Computed values

- ordered Mg₀.₇₅Zn₀.₂₅O in P4̄3m, (001)-plane biaxial strain: -1%: LAK calculated band gap 3.42 eV
- kyawthuite (BiSbO₄), (001)-plane biaxial strain: -1%: HSE06@PBE calculated band gap 4.18 eV
- Cd₅ZnSSe₅ in Pm, ε_[010] = +3.6%, uniaxial: HSE06@PBE calculated band gap 1.26 eV
- Mo-Ru compound MoRu in P4/mmm, in the TaRu lattice: PBE calculated band gap 0.00 eV; vs lab value: unstrained Mo0.5Ru0.5 (alloy): band gap 0 eV (a metal, no gap)
- ZnGeTi2O6 in R3: HSE03 calculated band gap 2.22 eV
- WSTe in P63mc: HSE06@PBE calculated band gap 0.87 eV
- indium hafnium oxide (In₂Hf₂O₇) in Fd3̄m, pressure: 6 GPa: PBE calculated band gap 0.37 eV
- ordered GaTe₀.₅Se₀.₅ in P3m1, pressure: 2 GPa: HSE06@PBE calculated band gap 0.77 eV; vs lab value: GaTe0.5Se0.5 (alloy, monoclinic, C2/m): band gap 1.8 eV (nanostructure, photoluminescence)
- barium strontium titanium oxide (BaSrTi₂O₆) in Fm3̄m: r2SCAN calculated band gap 2.21 eV; vs lab value: Ba0.5Sr0.5TiO3 (alloy, Pm-3m): optical gap 3.2 eV (film, spin-coated at 8000 rpm on Si(100), annealed 850 C, reflectance Tauc plot)
- strontium aluminum vanadium oxide (Sr₄AlVO₈) in C2/m: HSE06 calculated band gap 2.27 eV
- ThOSe in P4/nmm, in the ThOTe lattice: PBEsol calculated band gap 1.01 eV; vs lab value: unstrained ThOSe (P4/nmm): band gap 1.65 eV (single crystal, single-crystal optical absorption)
- TiAuCu2 in P4/mmm, -2% biaxial strain in the (001) plane: PBEsol calculated band gap 0.00 eV
- manganese arsenide (MnAs) in F4̄3m: PBEsol calculated band gap 0.00 eV; vs lab value: MnAs (P63/mmc): band gap 0 eV (metallic, no gap)
- ordered Cd₀.₅Hg₀.₅Br₂ in P4̄m2, (001)-plane biaxial strain: +2%: HSE06 calculated band gap 2.58 eV
- HfSi5C4Ge2 in Pmm2: AM05 calculated band gap 0.00 eV
- LiZnN in P-43m: LDA calculated band gap 1.07 eV; vs lab value: LiZnN (F-43m): band gap 1.98 eV (photoacoustic spectroscopy)
- ordered Sc₀.₅In₀.₅N in R3̄m, ε = +3% along [0001], all other strain components zero: GW (G0W0@PBE) calculated band gap 2.28 eV
- CsBa₂AsBr₂ in P6̄m2, (0001)-plane biaxial strain: -0.75%: HSE06 calculated band gap 1.50 eV
- SrYZnTaO₆ in F4̄3m, in the SrLaZnTaO₆ lattice: PBE calculated band gap 2.57 eV
- trigonal Se: HSE06@PBE calculated band gap 1.52 eV; vs lab value: band gap 1.79 eV
- lead zirconium titanium oxide (Pb₂ZrTiO₆) in P4/mcc: mBJ calculated band gap 2.66 eV
- lutetium indium gallium selenide (Lu₂InGaSe₆) in P6̄m2, in the Sc₂InGaSe₆ lattice: PBEsol calculated band gap 0.00 eV
- lanthanum yttrium oxide (LaYO₃) in Cm: HSE06@PBE calculated band gap 5.25 eV
- titanium molybdenum sulfide (Ti₃MoS₈) in P6̄m2, ε_[112̄0] = +0.8%, uniaxial: GFN1-xTB (tight binding) calculated band gap 0.00 eV